DFT results

Task: estimate the PBEsol result for BaCaPBr in R3m (on the lattice of BaCaPCl).
Answer: calculated energy gap 1.13 eV

Task: estimate the SevenNet-l3i5 (machine-learned potential) result for CdLuNO in Pmma.
Answer: formation energy from the elements -1.48 eV per atom

Task: estimate the r2SCAN result for Ca3MgPAsI2 in Pm.
Answer: unit cell dimension a 7.400 Å, unit-cell edge length b 4.271 Å, unit-cell parameter c 7.834 Å, density ρ 3.545 g/cm^3, average distance from each atom to its closest neighbor 2.879 Å and angle between the a and c axes of the conventional cell 107.4 deg

Task: estimate the SevenNet-0 (machine-learned potential) result for In2Ga2AsSb3 in Pmm2 (+2% biaxial strain in the (100) plane) (remark: without LO-TO splitting).
Answer: maximum zone-center phonon frequency (no LO-TO splitting) 195 cm-1

Q: What does PBEsol give for Y2NiCu in Amm2?
A: The density ρ is 6.220 g/cm^3, the average distance from each atom to its closest neighbor is 2.690 Å, the unit cell dimension a is 4.295 Å, the unit-cell edge length b is 3.701 Å, the unit-cell parameter c is 10.08 Å and the average of the 7 shortest interatomic distances from the Y site is 2.889 Å.

In the lab, Cu2HgI4 (I-42m) shows a band gap of 1.96 eV (film, optical measurement).
Q: What does DSH give for β-Cu2HgI4?
A: The calculated minimum direct band gap is 2.812 eV.

Q: What does Stillinger-Weber (force field) give for Cd3Zn4Se7 in R3m (+2% biaxial strain in the (0001) plane)?
A: The minimum optical phonon frequency ω_min at the Γ point (imaginary modes negative) is 25.54 cm-1.

Task: estimate the PBEsol result for Ag2ZnSiS4 in Pc (+3% biaxial strain in the (010) plane).
Answer: minimum optical phonon frequency ω_min at the Γ point (imaginary modes negative) 30.39 cm-1, average ε∞ 6.804 and static refractive index n(0) averaged over directions 2.608

Task: estimate the CHGNet 0.3.0 (machine-learned potential) result for AlVO4 in F-43m (-2% biaxial strain in the (001) plane) (remark: without LO-TO splitting).
Answer: maximum zone-center phonon frequency (no LO-TO splitting) 953 cm-1

Task: estimate the PBEsol result for Y2S2Se in Immm.
Answer: formation energy from the elements -2.06 eV per atom

Q: What does PBEsol give for LiLuC in F-43m (remark: doubtful)?
A: The average ε∞ is 12.09 and the static refractive index n(0) averaged over directions is 3.477.

Task: estimate the HSE06 result for AlGa2NAs2 in Imm2.
Answer: calculated minimum direct band gap 0.315 eV and hole eff. mass (directional harmonic avg.) 0.134 m₀

Q: What does PET-OMat-S (machine-learned potential) give for W3NbC2Si2 in P3m1?
A: The B0 is 225 GPa.

Q: What does DD-PBE0 give for MgZnGeO4 in Cmc2_1?
A: The calculated energy gap is 4.92 eV.

Q: What does PBEsol give for Li2HgSnSeTe3 in Cm (+2.4% uniaxial strain along [010])?
A: The strain energy per atom is 1.991 meV atom⁻¹ and the longitudinal stress in uniaxial tension (+) or compression (−) is 0.875 GPa.

Task: estimate the HISS result for Ca2Au in Cmce (-1% uniaxial strain along [100]).
Answer: average volume per atom 35.0 A^3/atom